AlInS<sub>3</sub> (R32)
functional: SevenNet-l3i5 (machine-learned potential)
Hill shear modulus: 28.45 GPa
modulus of elasticity (Hill average): 76.67 GPa
C11: 133.1 GPa
C12: 73.05 GPa
C13: 53.24 GPa
C33: 130.1 GPa

B2 AgMg
functional: GGA-PBE
atomic volume: 18.5 Å^3/atom
experiment: volume = 18.16 Å³/atom (diffraction)

zinc-blende germanium carbide (F-43m)
functional: GGA-PBEsol
average ε<sub>∞</sub>: 7.955
zero-frequency electronic refractive index (directional average): 2.821
birefringence n<sub>∥</sub> − n<sub>⊥</sub> relative to the optic axis: 0.000

monoclinic NaOH (P21/m)
functional: PBE0@PBE
calculated bandgap energy: 5.57 eV

VTiO<sub>4</sub> (Imm2)
functional: SCAN
density of states within about 0.2 eV of the Fermi energy: 0.180 states/eV per atom
spin polarization near the Fermi level: 100 %
largest local spin magnetic moment μ<sub>spin</sub>: 1.030 μB

lithium fluoride (Fm-3m)
functional: GGA-PBE
formation energy from the elements: -2.96 eV atom⁻¹
experiment: formation enthalpy = -610 kJ/mol (298 K)

SnSi<sub>11</sub> (C2), with the lattice vectors of GeSi<sub>11</sub>
functional: DFT-LDA
remark: doubtful: the gap is so narrow that the bands may be inverted
hole effective mass (harmonic mean over directions): 0.222 mₑ

AlCuNaS<sub>3</sub> (Imm2)
functional: GGA-PBE
density of states within about 0.2 eV of the Fermi energy: 0.298 states/eV per atom

Tl<sub>2</sub>Ga<sub>2</sub>SbBi<sub>3</sub> (Pm)
functional: optB88-vdW
remark: doubtful: it relaxed to a cell whose proportions differ from the given one's by over 8%
density of states within about 0.2 eV of the Fermi energy: 0.456 states/eV per atom

α-PbO2-type magnesium hydride, starting space group Pbcn
functional: vdW-DF
atomic volume: 10.4 Å^3/atom
experiment: MgH2 (P42/mnm): volume = 10.27 Å³/atom (diffraction)

Al<sub>4</sub>NiPt<sub>2</sub>Co (I4mm)
functional: DFT-LDA
density of states within about 0.2 eV of the Fermi energy: 0.504 states/eV per atom
largest local spin magnetic moment μ<sub>spin</sub>: 0.000 μB

Ni<sub>6</sub>FeMn (P4/mmm), +1.2% equibiaxial strain in (110)
functional: GGA-PBEsol
strain component in the direction normal to (110): -0.744 %

tetragonal rutile tin dioxide
functional: GGA-PBEsol
remark: doubtful: it includes the strain energy of another functional's geometry
formation energy from the elements: -1.75 eV atom⁻¹
experiment: formation enthalpy = -138.8 kcal/mol (rutile)

Sn<sub>8</sub>AuNi (C222), -2.4% equibiaxial strain in (100)
functional: GGA-PBEsol
density of states within about 0.2 eV of the Fermi energy: 0.380 states/eV per atom
E(ε) − E(0): 10.93 meV/atom
mean in-plane stress (negative in compression): -3.139 GPa

zinc telluride (F-43m), (001) in-plane biaxial strain of +3.6%, no out-of-plane cell relaxation
functional: GGA-PBE
hole effective mass (harmonic mean over directions): 0.144 mₑ
E(ε) − E(0): 20.37 meV/atom
mean in-plane stress (negative in compression): 2.939 GPa
experiment: unstrained ZnTe (F-43m): hole mass = 0.65 m_e (298 K)

AlNi<sub>6</sub>Ru (P4/mmm), under uniaxial strain of +0.8% in the [110] direction
functional: GGA-PBE
density of states within about 0.2 eV of the Fermi energy: 1.079 states/eV per atom
spin polarization near the Fermi level: -19.71 %
largest local spin magnetic moment μ<sub>spin</sub>: 1.305 μB
E(ε) − E(0): 0.276 meV/atom
axial stress under uniaxial loading (tensile positive): 1.091 GPa

Ge<sub>2</sub>Zn<sub>2</sub>SeTe<sub>3</sub> (P4/mmm), with the lattice vectors of Ge<sub>2</sub>Sn<sub>2</sub>SeTe<sub>3</sub>
functional: DFT-LDA
calculated bandgap energy: 0.00 eV

Nb<sub>2</sub>VN<sub>3</sub> (P-3m1)
functional: GGA-PBEsol
density of states within about 0.4 eV of the Fermi energy: 0.643 states/eV per atom

In<sub>2</sub>NP (P3m1)
functional: GGA-PBEsol
length of lattice vector a: 3.818 Å
c: 6.378 Å
ρ: 5.663 g/cm³
average nearest-neighbour interatomic distance: 2.266 Å
shortest P–neighbor distance in the first coordination shell: 2.458 Å
maximum distance from P to its first-shell neighbors: 2.550 Å

ordered CdZr0.5Ti0.5O2S (#107)
functional: HSE
calculated minimum direct band gap: 2.431 eV

MoTaN (P3m1)
functional: DFT-LDA
atomic volume: 12.5 Å^3/atom
experiment: MoTaN (P4/nmm): volume = 12.34 Å³/atom (diffraction)

HfSrH<sub>6</sub> (R-3m)
functional: GGA-PBE
formation energy from the elements: -0.23 eV atom⁻¹

Ta2NbCo9 (P-3m1)
functional: r²SCAN
atomic volume: 11.7 Å^3/atom

CuGaO2 (Cmc21), at 2.5 GPa
functional: MACE-MPA-0 (machine-learned potential)
atomic volume: 12.0 Å^3/atom
experiment: CuGaO2 (R-3m) at ambient pressure: volume = 11.32 Å³/atom (diffraction)